Cs2NiO2 (I4/mmm) / GGA-PBEsol / a-axis lattice constant: 4.353 Å / length of lattice vector c: 13.39 Å / theoretical density: 4.665 g/cc / avg. NN distance r_NN: 2.219 Å / minimum first-shell coordination distance d_min of Cs: 3.025 Å / first-shell Cs bond distance (max.): 3.093 Å; vs observed: a = 4.407, c = 13.561 Å (298 K, powder X-ray diffraction)
Mn2ZnAl (P4/mmm), +1.6% uniaxial strain along [001] / GGA-PBEsol / a-axis lattice constant: 2.692 Å / length of lattice vector c: 7.085 Å / theoretical density: 6.542 g/cc / avg. NN distance r_NN: 2.599 Å / minimum first-shell coordination distance d_min of Mn: 2.598 Å / first-shell Mn bond distance (max.): 2.692 Å
Si8C7Ge (Pm) / GGA-PBEsol / a-axis lattice constant: 5.533 Å / b-axis length: 3.134 Å / length of lattice vector c: 10.50 Å / theoretical density: 3.478 g/cc / avg. NN distance r_NN: 1.913 Å / interaxial angle β in the conventional cell: 90.13 °
ZnPbO2 (P4mm), at 3 GPa / GGA-PBEsol / a-axis lattice constant: 3.958 Å / length of lattice vector c: 3.756 Å / theoretical density: 8.595 g/cc / avg. NN distance r_NN: 2.092 Å
SrGa2 (P6/mmm) / r²SCAN / a-axis lattice constant: 4.308 Å / length of lattice vector c: 4.790 Å / theoretical density: 4.899 g/cc / avg. NN distance r_NN: 2.809 Å; vs observed: a = 4.344, c = 4.732 Å (AlB2 type)
LaYAl2O6 (I-42m), at 1.5 GPa / GGA-PBE / a-axis lattice constant: 5.304 Å / length of lattice vector c: 7.588 Å / theoretical density: 5.878 g/cc / avg. NN distance r_NN: 2.008 Å / avg. NN distance at the Y site (4 neighbors): 2.345 Å
VNbO4 (Cmmm) / GGA-PBEsol / a-axis lattice constant: 6.571 Å / b-axis length: 6.665 Å / length of lattice vector c: 2.951 Å / theoretical density: 5.342 g/cc / avg. NN distance r_NN: 1.970 Å / minimum first-shell coordination distance d_min of V: 1.960 Å
SrCaRu2O6 (Amm2) / GGA-PBEsol / a-axis lattice constant: 7.300 Å / b-axis length: 3.175 Å / length of lattice vector c: 9.785 Å / theoretical density: 6.237 g/cc / avg. NN distance r_NN: 2.063 Å